Computed values

| Crystal | Symmetry | Case | experiment | Functional | Remark | Result |
|---|---|---|---|---|---|---|
| GdSc3In2N6 | No. 156 | - | - | SOGGA | - | largest spin moment on one atom 6.768 μB |
| ScFeO3 | No. 38 | - | ScFeO3 (R3c): ordered moment = 3.71 μB (for Fe, 5 K, neutron powder diffraction) | r2SCAN+SOC | not the ground state | largest spin moment on one atom 4.086 μB; largest orbital moment on one atom, in size 0.013 μB |
| TiNbMo2O6 | R3 | - | - | HSE06 | - | largest spin moment on one atom 2.000 μB |
| Mg2Sc2MoWO8 | No. 12 | pressure: 10 GPa | - | r2SCAN+D3(BJ)-ATM | not the ground state | largest spin moment on one atom 1.442 μB |
| wolframite-type NiWO4 | - | (100) in-plane biaxial strain of -1.5% | NiWO4 (P2/c): ordered moment = 2.25 μB (for Ni, by neutron diffraction, on a single crystal) | HSE06 | not the ground state | largest spin moment on one atom 1.752 μB; energy relative to the unstrained cell 4.588 meV/atom; mean in-plane stress, positive in tension -4.530 GPa |
| Cs2MoOF5 | No. 107 | (001) in-plane biaxial strain of -2.4% | - | mBJ | - | largest spin moment on one atom 0.936 μB |
| VFe3Se4 | No. 215 | - | - | r2SCAN+SOC | doubtful | largest spin moment on one atom 3.131 μB; largest orbital moment on one atom, in size 0.086 μB |
| LaFeF6 | Fm-3m | - | - | SCAN | - | largest spin moment on one atom 4.307 μB |
| NiSnO3 | No. 148 | under uniaxial strain of -2.25% in the [11-20] direction | - | LDA+U | - | largest spin moment on one atom 1.773 μB |
| Li3UO4 | I4/mmm | +3% uniaxial strain along [100] | - | r²SCAN | - | largest spin moment on one atom 0.820 μB; energy relative to the unstrained cell 5.398 meV/atom; uniaxial stress, positive in tension 5.312 GPa |
| CaMnBr4Cl2 | No. 5 | - | - | DD-r2SCANH | - | largest spin moment on one atom 3.530 μB |
| K2SrCdNiS4 | Cm | - | - | HSE06 | - | largest spin moment on one atom 1.560 μB |
| O | No. 136 | pressure: 1.5 GPa | - | mTASK | - | largest spin moment on one atom 0.849 μB |
| RbOsF6 | No. 166 | - | - | HSE06 | - | largest spin moment on one atom 1.727 μB |
| BaMnWO6 | No. 149 | under uniaxial strain of +1% in the [11-20] direction | - | HSEsol | - | largest spin moment on one atom 2.947 μB |
| Co3NiF4Br4 | Cm | - | - | r²SCAN | - | largest spin moment on one atom 2.609 μB |
| FePtO3 | No. 148 | - | - | PBEsol+SOC | not the ground state | largest spin moment on one atom 3.480 μB; largest orbital moment on one atom, in size 0.060 μB |
| MnNbVO6 | P1 | on the lattice of CuNbVO6 | - | r²SCAN | - | largest spin moment on one atom 4.147 μB |
| RbVI3 | P63/mmc | - | ordered moment = 1.4 μB (for V, extrapolated to 0 K) | SCAN+rVV10 | not the ground state | largest spin moment on one atom 2.651 μB |
| TiAgF6 | No. 2 | (001) in-plane biaxial strain of +1.5% | - | HSE06 | - | largest spin moment on one atom 0.712 μB |
| rhombohedral BiFeO3 | No. 161 | (0001) in-plane biaxial strain of -3% | unstrained BiFeO3 (perovskite, R3c): ordered moment = 3.7 μB (for Fe, neutron diffraction) | SCAN+rVV10 | - | largest spin moment on one atom 3.939 μB; energy relative to the unstrained cell 24.74 meV/atom; mean in-plane stress, positive in tension -10.71 GPa |
| Ba2RuInO6 | No. 225 | (111) in-plane biaxial strain of +0.5% | - | LDA | not the ground state | largest spin moment on one atom 1.834 μB |
| BeMn2O3 | No. 44 | - | - | PBEsol+SOC | not the ground state | largest spin moment on one atom 4.359 μB; largest orbital moment on one atom, in size 0.001 μB |
| BaSrCrTaO6 | No. 216 | pressure: 6 GPa | - | AM05 | not the ground state | largest spin moment on one atom 2.544 μB |
| NaCeS2 | No. 166 | - | - | PBEsol+SOC | - | largest spin moment on one atom 0.863 μB; largest orbital moment on one atom, in size 0.668 μB |
| 1T-VTe2 | P-3m1 | +6.75% shear strain between [1-100] and [11-20] | - | HSE12s | - | largest spin moment on one atom 1.985 μB |
| Ba2RuAlO6 | No. 225 | - | - | v2-sregTM | not the ground state | largest spin moment on one atom 1.828 μB |
| SrTiF5 | No. 15 | pressure: 6 GPa | - | optPBE-vdW | - | largest spin moment on one atom 0.884 μB |
| LiSrCuF6 | No. 149 | under uniaxial strain of +0.75% in the [1-100] direction | - | r²SCAN | - | largest spin moment on one atom 1.237 μB; energy relative to the unstrained cell 0.126 meV/atom; uniaxial stress, positive in tension 0.412 GPa |
| InFeB2O6 | No. 148 | under uniaxial strain of +2% in the [11-20] direction | - | TASK | not the ground state | largest spin moment on one atom 4.309 μB |
| PbCrF6 | R-3 | - | - | PBEsol | doubtful | largest spin moment on one atom 1.717 μB |
| Sr2Fe2OS2Cl2 | I4/mmm | -2% uniaxial strain along [001] | - | HSE06 | - | largest spin moment on one atom 3.573 μB; energy relative to the unstrained cell 2.050 meV/atom; uniaxial stress, positive in tension -1.692 GPa |